{"compound": "tetragonal ZrZn2Sn", "space_group": "P4/mmm, no. 123", "method": "r2SCAN meta-GGA", "net magnetic moment μ [Bohr magnetons per atom]": 0.00}
{"compound": "ZnAlAsSe", "space_group": "R3m", "system": "(11-20) surface, slab: large", "method": "the study of adsorption in HSE06 (starting from r2SCAN's structures)", "energy of oxygen adsorption with the Heyd–Scuseria–Ernzerhof (HSE06) functional [eV]": 0.17, "energy of sulfur adsorption with the Heyd–Scuseria–Ernzerhof (HSE06) functional [eV]": 0.00, "difference in adsorption energies (O minus S) at the HSE06 level [eV]": 0.176}
{"compound": "Pd5AuIn3", "space_group": "P63/mcm", "system": "(10-10) surface", "method": "r2SCAN meta-GGA", "non-dissociative H2O adsorption energy with the r2SCAN functional [eV]": -0.38}
{"compound": "chalcopyrite CdSiAs2", "system": "(110)-oriented surface", "method": "r2SCAN+rVV10", "electron affinity Eea calculated with a semilocal XC functional [eV]": 4.00, "depth of the valence band maximum below the vacuum level in semilocal DFT [eV]": 5.16, "observed": "CdSiAs2 (chalcopyrite, I-42d): electron affinity = 3.85 eV"}
{"compound": "hexagonal ScZnIn", "space_group": "P63mc, no. 186", "method": "r2SCAN meta-GGA", "shear modulus G [GPa]": 56, "elastic modulus [GPa]": 135}
{"compound": "MgTi2O5", "space_group": "C2/c", "method": "r2SCAN+U", "V/N [Å^3/atom]": 10.6, "observed": "MgTi2O5 (Cmcm): volume = 11.37 Å³/atom (diffraction)"}
{"compound": "monoclinic PdGeS3", "space_group": "C2/m, no. 12", "system": "Na_{Pd} defect", "method": "r2SCAN+rVV10, against HSE06's band edges", "acceptor CTL w.r.t. VBM [eV]": 0.19, "deepest defect level measured from the nearest band edge [eV]": 0.19}
{"compound": "FeAs3O9", "space_group": "Cc", "system": "(133) surface", "method": "r2SCAN+U", "remark": "perhaps lowered by a distortion", "surface energy σ [J m⁻²]": 0.87}